sodium silver chromium fluoride (NaAgCrF$_{6}$) (C2/c) was studied in r²SCAN+U, where its largest atomic magnetic moment equals 2.13 μB, its saturation magnetic polarisation J$_{s}$ equals 0.20 T, its Fermi-level spin polarization magnitude equals 100 % and its lowest energy among non-FM spin configurations, referenced to FM equals 5 meV per magnetic atom. Within r²SCAN+rVV10, chromium niobium oxide (CrNbO$_{4}$) (Pnc2) is found to have a largest atomic magnetic moment of 2.39 μB, a saturation magnetic polarisation J$_{s}$ of 0.55 T and a lowest energy among non-FM spin configurations, referenced to FM of 2.8 meV per magnetic atom. orthorhombic MnLuO$_{3}$ was studied in r²SCAN+U, where its largest atomic magnetic moment equals 3.34 μB, its saturation magnetic polarisation J$_{s}$ equals 0.85 T and its lowest energy among non-FM spin configurations, referenced to FM equals 2 meV per magnetic atom. Experiment gives it an ordered moment of 3.37 μB (for Mn, 8 K, neutron powder diffraction). manganese iron oxide (MnFeO$_{3}$) (C2/m) was studied in DFT-r2SCAN, where its largest atomic magnetic moment equals 3.44 μB, its saturation magnetic polarisation J$_{s}$ equals 0.00 T and its lowest energy among non-FM spin configurations, referenced to FM equals -298 meV per magnetic atom. iron gallium oxide (FeGaO$_{3}$) (Cm) was studied in DFT-r2SCAN, where its largest atomic magnetic moment equals 3.78 μB, its saturation magnetic polarisation J$_{s}$ equals 0.00 T and its lowest energy among non-FM spin configurations, referenced to FM equals -247 meV per magnetic atom. Measurements on FeGaO3 (Pna21) find an ordered moment of 4.5 μB (for Fe, Fe2 site). Measurements on FeGaO3 (orthorhombic Pc2_1n, Pna21) find a saturation moment per atom of 0.09 μB (ceramic, 5 K, vibrating sample magnetometry). potassium gallium chromium fluoride (K$_{4}$GaCr$_{2}$F$_{12}$) (I4$_{1}$md) was studied in DFT-r2SCAN, where its largest atomic magnetic moment equals 3.05 μB, its saturation magnetic polarisation J$_{s}$ equals 0.00 T and its lowest energy among non-FM spin configurations, referenced to FM equals -8 meV per magnetic atom. Ti$_{2}$Cs$_{2}$As$_{2}$O (C2/m) was studied in DFT-r2SCAN (remark: the magnetic order is undecided), where its largest atomic magnetic moment equals 0.57 μB, its saturation magnetic polarisation J$_{s}$ equals 0.00 T, its Fermi-level spin polarization magnitude equals 0.0 % and its lowest energy among non-FM spin configurations, referenced to FM equals -2 meV per magnetic atom. Mn (Im-3m) was studied in DFT-r2SCAN, where its largest atomic magnetic moment equals 3.83 μB, its saturation magnetic polarisation J$_{s}$ equals 0.00 T, its Fermi-level spin polarization magnitude equals 0.0 % and its lowest energy among non-FM spin configurations, referenced to FM equals -259.3 meV per magnetic atom. Measurements on Mn (I-43m) find an ordered moment of 0.2 μB (for Mn). Ni6Fe2O9 (P-31m) was studied in r²SCAN+U, where its largest atomic magnetic moment equals 3.98 μB, its saturation magnetic polarisation J$_{s}$ equals 0.00 T and its lowest energy among non-FM spin configurations, referenced to FM equals -112 meV per magnetic atom. Within r²SCAN+U, 4H-MnBaO$_{3}$ is found to have a largest atomic magnetic moment of 2.56 μB, a saturation magnetic polarisation J$_{s}$ of 0.00 T and a lowest energy among non-FM spin configurations, referenced to FM of -56 meV per magnetic atom. In experiments on MnBaO3 (P63cm), the ordered moment is 1.31 μB (for Mn, at 1.7 K, by neutron diffraction, on a powder). Within DFT-r2SCAN, FeCuO$_{2}$F (Pnma) is found to have a largest atomic magnetic moment of 3.84 μB, a saturation magnetic polarisation J$_{s}$ of 0.87 T and a lowest energy among non-FM spin configurations, referenced to FM of 5 meV per magnetic atom. Heusler AlNbCo$_{2}$ was studied in DFT-PBE, where its largest atomic magnetic moment equals 1.04 μB, its saturation magnetic polarisation J$_{s}$ equals 0.44 T, its Fermi-level spin polarization magnitude equals 100 % and its lowest energy among non-FM spin configurations, referenced to FM equals 72 meV per magnetic atom. Experiment gives it an ordered moment of 0.67 μB (for Co) and a saturation moment per atom of 0.338 μB (at 4.2 or 5 K). Within DFT-r2SCAN, sodium chromium osmium oxide (Na$_{2}$CrOsO$_{6}$) (Fm-3m) is found to have a largest atomic magnetic moment of 1.96 μB, a saturation magnetic polarisation J$_{s}$ of 0.21 T, a Fermi-level spin polarization magnitude of 19 % and a lowest energy among non-FM spin configurations, referenced to FM of 15 meV per magnetic atom. V$_{2}$Ac$_{2}$O$_{3}$Te$_{2}$ (I4/mmm) was studied in DFT-r2SCAN, where its largest atomic magnetic moment equals 2.03 μB, its saturation magnetic polarisation J$_{s}$ equals 0.00 T and its lowest energy among non-FM spin configurations, referenced to FM equals -303 meV per magnetic atom. Within DFT-r2SCAN, gadolinium chloride (GdCl$_{3}$) (P6$_{3}$/mmc) is found to have a largest atomic magnetic moment of 6.97 μB, a saturation magnetic polarisation J$_{s}$ of 0.90 T and a lowest energy among non-FM spin configurations, referenced to FM of 0.0 meV per magnetic atom. As measured, GdCl3 (P63/m) has a saturation magnetisation of 0.845 T (extrapolated to 0 K). Within r²SCAN+rVV10, Mn$_{4}$NaAsSe$_{3}$ (P1) is found to have a largest atomic magnetic moment of 4.00 μB, a saturation magnetic polarisation J$_{s}$ of 0.00 T and a lowest energy among non-FM spin configurations, referenced to FM of -445 meV per magnetic atom. double perovskite WFeSr$_{2}$O$_{6}$ was studied in DFT-r2SCAN, where its largest atomic magnetic moment equals 3.65 μB, its saturation magnetic polarisation J$_{s}$ equals 0.38 T, its Fermi-level spin polarization magnitude equals 100 % and its lowest energy among non-FM spin configurations, referenced to FM equals 38 meV per magnetic atom. As measured, it has an ordered moment of 3.86 μB (for Fe, 10 K, neutron powder diffraction). Within r²SCAN+U, FrFeSn2O6 (P-31m) is found to have a largest atomic magnetic moment of 4.03 μB, a saturation magnetic polarisation J$_{s}$ of 0.00 T and a lowest energy among non-FM spin configurations, referenced to FM of -2 meV per magnetic atom. Within DFT-PBE, potassium vanadium oxide (KV$_{2}$O$_{4}$) (P2$_{1}$/m) is found to have a largest atomic magnetic moment of 1.13 μB, a saturation magnetic polarisation J$_{s}$ of 0.37 T, a Fermi-level spin polarization magnitude of 100 % and a lowest energy among non-FM spin configurations, referenced to FM of 0.0 meV per magnetic atom. Within r²SCAN+U, Cs2AgNiF6 (P4/mmm) is found to have a largest atomic magnetic moment of 1.71 μB, a saturation magnetic polarisation J$_{s}$ of 0.00 T and a lowest energy among non-FM spin configurations, referenced to FM of -27 meV per magnetic atom. Within r²SCAN+U, FeNa$_{3}$OCl$_{4}$ (P2$_{1}$/m) is found to have a largest atomic magnetic moment of 3.85 μB, a saturation magnetic polarisation J$_{s}$ of 0.00 T and a lowest energy among non-FM spin configurations, referenced to FM of -106 meV per magnetic atom. iron nickel arsenide (FeNiAs) (P4/nmm) was studied in DFT-r2SCAN, where its largest atomic magnetic moment equals 2.83 μB, its saturation magnetic polarisation J$_{s}$ equals 0.00 T, its Fermi-level spin polarization magnitude equals 0.0 % and its lowest energy among non-FM spin configurations, referenced to FM equals -106 meV per magnetic atom. Within r²SCANh, cobalt fluoride (CoF$_{3}$) (C222$_{1}$) is found to have a largest atomic magnetic moment of 3.11 μB, a saturation magnetic polarisation J$_{s}$ of 0.00 T and a lowest energy among non-FM spin configurations, referenced to FM of -107 meV per magnetic atom. Experimentally, CoF3 (R-3c) has an ordered moment of 4.4 μB (for Co, 4.2 K). Within DFT-r2SCAN, TlCrF3 (Pm-3m) is found to have a largest atomic magnetic moment of 3.26 μB, a saturation magnetic polarisation J$_{s}$ of 0.63 T, a Fermi-level spin polarization magnitude of 100 % and a lowest energy among non-FM spin configurations, referenced to FM of 36 meV per magnetic atom.